First-principles data

At the DFT-r2SCAN level, AgSn (space group Cmcm, orthorhombic) shows an a-axis length of 3.697 angstrom, a b-axis length of 10.64 angstrom, a lattice constant c of 4.503 angstrom, a mass per unit volume of 8.499 g/cm3 and a mean NN distance of 2.882 angstrom. According to DFT-r2SCAN, BaTiAs2 (space group P63/mmc) (+1.2% biaxial strain in the (0001) plane) has an a-axis length of 4.012 angstrom, a lattice constant c of 14.37 angstrom, a mass per unit volume of 5.557 g/cm3, a mean NN distance of 2.814 angstrom, a shortest As–X distance (X in the first shell) of 2.674 angstrom and a largest As–ligand distance in the first coordination shell of 2.674 angstrom. According to DFT-HSE06, Ag2In2GeO6 (space group C2/m, monoclinic) has an a-axis length of 5.433 angstrom, a b-axis length of 9.480 angstrom, a lattice constant c of 6.344 angstrom, a mass per unit volume of 6.315 g/cm3, a mean NN distance of 1.992 angstrom and a β (conventional cell) of 98.76 °. At the DFT-r2SCAN level, Al5P2As2Sb (space group R3m, rhombohedral) (pressurized to 3 GPa) shows an a-axis length of 3.974 angstrom, a lattice constant c of 48.85 angstrom, a mass per unit volume of 3.492 g/cm3, a mean NN distance of 2.402 angstrom, a shortest As–X distance (X in the first shell) of 2.429 angstrom and a largest As–ligand distance in the first coordination shell of 2.433 angstrom. At the DFT-r2SCAN level, CoSi (space group Pnma) (-1.2% biaxial strain in the (001) plane) shows an a-axis length of 5.187 angstrom, a b-axis length of 2.858 angstrom, a lattice constant c of 6.038 angstrom, a mass per unit volume of 6.457 g/cm3, a mean NN distance of 2.256 angstrom and a shortest Co–X distance (X in the first shell) of 2.256 angstrom. In the lab, unstrained CoSi (B20, P213) shows a density of 6.5 g/cm³. At the DFT-r2SCAN level, GaAlB3N5 (space group R3m, rhombohedral) ((0001) plane strained biaxially by +0.75%) shows an a-axis length of 2.828 angstrom, a lattice constant c of 34.46 angstrom, a mass per unit volume of 4.158 g/cm3, a mean NN distance of 1.624 angstrom, a shortest Al–X distance (X in the first shell) of 1.792 angstrom and a largest Al–ligand distance in the first coordination shell of 1.875 angstrom. At the DFT-r2SCAN level, SnGeSeTe (space group R3m, rhombohedral) ((0001) plane strained biaxially by -3%) shows an a-axis length of 4.079 angstrom, a lattice constant c of 23.33 angstrom, a mass per unit volume of 5.897 g/cm3, a mean NN distance of 2.783 angstrom, a shortest Sn–X distance (X in the first shell) of 2.781 angstrom and a largest Sn–ligand distance in the first coordination shell of 2.781 angstrom. According to DFT-PBEsol, Mg2AgZn2Hg (space group C2/m) (+1.5% biaxial strain in the (001) plane) has an a-axis length of 9.341 angstrom, a b-axis length of 5.245 angstrom, a lattice constant c of 5.499 angstrom, a mass per unit volume of 7.381 g/cm3, a mean NN distance of 2.803 angstrom and a shortest Mg–X distance (X in the first shell) of 3.099 angstrom. At the DFT-r2SCAN level, MgZnTe2 (space group I-42d, tetragonal) shows an a-axis length of 6.313 angstrom, a lattice constant c of 12.50 angstrom, a mass per unit volume of 4.599 g/cm3 and a mean NN distance of 2.693 angstrom. According to DFT-r2SCAN, Cs4Pt2S2TeSe (space group Cm, monoclinic) (pressurized to 8 GPa) has an a-axis length of 8.028 angstrom, a b-axis length of 10.24 angstrom, a lattice constant c of 7.431 angstrom, a mass per unit volume of 7.319 g/cm3, a mean NN distance of 2.772 angstrom and a shortest Se–X distance (X in the first shell) of 2.452 angstrom. According to DFT-HSE06, NaLi2Zr3Rh3Sn3 (space group Imm2, orthorhombic) (pressurized to 9 GPa) has an a-axis length of 4.486 angstrom, a b-axis length of 13.46 angstrom, a lattice constant c of 6.354 angstrom, a mass per unit volume of 8.446 g/cm3, a mean NN distance of 2.720 angstrom and a shortest Na–X distance (X in the first shell) of 2.763 angstrom. According to DFT-r2SCAN, AuCuIn4 (space group P4/mmm, tetragonal) ((110) plane strained biaxially by -0.5%) has an a-axis length of 4.535 angstrom, a lattice constant c of 6.475 angstrom, a mass per unit volume of 8.976 g/cm3, a mean NN distance of 2.756 angstrom, a shortest Au–X distance (X in the first shell) of 2.832 angstrom and a largest Au–ligand distance in the first coordination shell of 2.832 angstrom. According to DFT-r2SCAN, cubic lutetium dihydride has an a-axis length of 4.992 angstrom, a mass per unit volume of 9.447 g/cm3, a mean NN distance of 2.162 angstrom and an average nearest-neighbor distance around Lu (CN = 8) of 2.162 angstrom. As measured, LuH2 (Fm-3m) has a = 5.033 Å (fluorite type) and a density of 9.22 g/cm³ (fluorite). At the DFT-r2SCAN level, YTiIr2Al (space group I-4m2) shows an a-axis length of 4.020 angstrom, a lattice constant c of 11.39 angstrom, a mass per unit volume of 9.886 g/cm3 and a mean NN distance of 2.652 angstrom. According to DFT-r2SCAN, Nb2Pt (space group I4/mcm, tetragonal) ((001) plane strained biaxially by +0.8%) has an a-axis length of 6.442 angstrom, a lattice constant c of 5.181 angstrom, a mass per unit volume of 11.77 g/cm3, a mean NN distance of 2.707 angstrom, a shortest Nb–X distance (X in the first shell) of 2.765 angstrom and a largest Nb–ligand distance in the first coordination shell of 2.792 angstrom. At the r2SCAN+rVV10 level, tin monosulfide (space group Cmc21, orthorhombic) shows an a-axis length of 3.980 angstrom, a b-axis length of 11.47 angstrom, a lattice constant c of 4.327 angstrom, a mass per unit volume of 5.068 g/cm3, a mean NN distance of 2.608 angstrom and a shortest Sn–X distance (X in the first shell) of 2.608 angstrom. When SnS (Pnma) is measured, the density is 5.27 g/cm³. According to DFT-r2SCAN, BaLa2SnO6 (space group R3) (+3% uniaxial strain along [0001]) has an a-axis length of 6.060 angstrom, a lattice constant c of 16.20 angstrom, a mass per unit volume of 6.091 g/cm3, a mean NN distance of 2.208 angstrom, a shortest O–X distance (X in the first shell) of 2.097 angstrom and a largest O–ligand distance in the first coordination shell of 2.536 angstrom. According to DFT-r2SCAN, Nb4Au (space group Fmmm, orthorhombic) has an a-axis length of 3.441 angstrom, a b-axis length of 4.403 angstrom, a lattice constant c of 23.46 angstrom, a mass per unit volume of 10.62 g/cm3 and a mean NN distance of 2.794 angstrom. According to DFT-r2SCAN, Sn4SSe2Te (space group C2/m, monoclinic) has an a-axis length of 14.29 angstrom, a b-axis length of 4.283 angstrom, a lattice constant c of 7.347 angstrom, a mass per unit volume of 5.929 g/cm3, a mean NN distance of 2.967 angstrom and a β (conventional cell) of 99.28 °. At the DFT-r2SCAN level, LiZrSe2 (space group P-3m1, trigonal) shows an a-axis length of 3.746 angstrom, a lattice constant c of 6.662 angstrom, a mass per unit volume of 5.253 g/cm3, a mean NN distance of 2.729 angstrom and an average nearest-neighbor distance around Zr (CN = 6) of 2.731 angstrom. At the DFT-r2SCAN level, Sc2TeSe3 (space group P1) (-1.5% biaxial strain in the (010) plane) shows an a-axis length of 6.638 angstrom, a b-axis length of 6.871 angstrom, a lattice constant c of 7.484 angstrom, a mass per unit volume of 4.884 g/cm3, a mean NN distance of 2.624 angstrom and a shortest Se–X distance (X in the first shell) of 2.380 angstrom. At the DFT-r2SCAN level, La2PdCuGe2 (space group P-6m2, hexagonal) (uniaxial strain ε = +2.4% along [1-100]) shows an a-axis length of 4.380 angstrom, a lattice constant c of 8.401 angstrom, a mass per unit volume of 7.179 g/cm3, a mean NN distance of 2.743 angstrom, a shortest La–X distance (X in the first shell) of 3.236 angstrom and a largest La–ligand distance in the first coordination shell of 3.329 angstrom. According to DFT-r2SCAN, SrPdAl3 (space group I4mm) has an a-axis length of 4.354 angstrom, a lattice constant c of 11.02 angstrom, a mass per unit volume of 4.371 g/cm3, a mean NN distance of 2.691 angstrom, a shortest Al–X distance (X in the first shell) of 2.541 angstrom and a largest Al–ligand distance in the first coordination shell of 3.079 angstrom. At the DFT-r2SCAN level, In2Al5As4P3 (space group R3m, rhombohedral) shows an a-axis length of 4.036 angstrom, a lattice constant c of 69.41 angstrom, a mass per unit volume of 3.853 g/cm3, a mean NN distance of 2.447 angstrom, a shortest In–X distance (X in the first shell) of 2.512 angstrom and a largest In–ligand distance in the first coordination shell of 2.563 angstrom. According to DFT-r2SCAN, Fe6AlGaSi4 (space group I4/mmm, tetragonal) (uniaxial strain ε = +1.5% along [001]) has an a-axis length of 3.881 angstrom, a lattice constant c of 16.97 angstrom, a mass per unit volume of 7.070 g/cm3, a mean NN distance of 2.366 angstrom, a shortest Ga–X distance (X in the first shell) of 2.481 angstrom and a largest Ga–ligand distance in the first coordination shell of 2.849 angstrom. At the DFT-r2SCAN level, Ni2CuAl (space group P4/mmm, tetragonal) shows an a-axis length of 3.667 angstrom, a lattice constant c of 3.332 angstrom, a mass per unit volume of 7.704 g/cm3, a mean NN distance of 2.477 angstrom and a minimum nearest-neighbour distance for Ni of 2.477 angstrom. According to HSE06+D3, SiF4 (space group I-43m) (at 4 GPa) has an a-axis length of 5.024 angstrom, a mass per unit volume of 2.725 g/cm3, a mean NN distance of 1.560 angstrom, a shortest Si–X distance (X in the first shell) of 1.560 angstrom and a largest Si–ligand distance in the first coordination shell of 1.560 angstrom. As measured, SiF4 (I-43m) at ambient pressure has a density of 2.18 g/cm³. As measured, SiF4 (body-centred cubic, I-43m) at ambient pressure has a = 5.41 Å (X-ray powder diffraction). At the DFT-r2SCAN level, GeSiC2 (space group R3m, rhombohedral) shows an a-axis length of 3.153 angstrom, a lattice constant c of 16.17 angstrom, a mass per unit volume of 4.463 g/cm3, a mean NN distance of 1.774 angstrom, a shortest Ge–X distance (X in the first shell) of 1.967 angstrom and a largest Ge–ligand distance in the first coordination shell of 1.967 angstrom. According to HSE06+D3, HfSeH2 (space group R-3m, rhombohedral) ((0001) plane strained biaxially by -2%) has an a-axis length of 3.387 angstrom, a lattice constant c of 29.53 angstrom, a mass per unit volume of 8.813 g/cm3, a mean NN distance of 2.159 angstrom, a shortest Se–X distance (X in the first shell) of 2.620 angstrom and a largest Se–ligand distance in the first coordination shell of 2.823 angstrom. According to r2SCAN+rVV10, SnGe3Se3Te (space group Pm) (-0.8% biaxial strain in the (001) plane) has an a-axis length of 4.689 angstrom, a b-axis length of 3.915 angstrom, a lattice constant c of 11.17 angstrom, a mass per unit volume of 5.677 g/cm3, a mean NN distance of 2.618 angstrom and a shortest Ge–X distance (X in the first shell) of 2.543 angstrom. At the r2SCAN+rVV10 level, α-germanium selenide shows an a-axis length of 10.97 angstrom, a b-axis length of 3.802 angstrom, a lattice constant c of 4.539 angstrom, a mass per unit volume of 5.321 g/cm3, a mean NN distance of 2.558 angstrom and an average nearest-neighbor distance around Se (CN = 3) of 2.560 angstrom. When GeSe (Pnma) is measured, a = 10.79, b = 3.82, c = 4.38 Å (diffraction, on the paper's own axes) and the density is 5.6 g/cm³ (orthorhombic, 298 K). At the r2SCAN+D3(BJ) level, HfSn3SSe7 (space group P3m1, trigonal) shows an a-axis length of 3.785 angstrom, a lattice constant c of 24.77 angstrom, a mass per unit volume of 6.047 g/cm3 and a mean NN distance of 2.678 angstrom.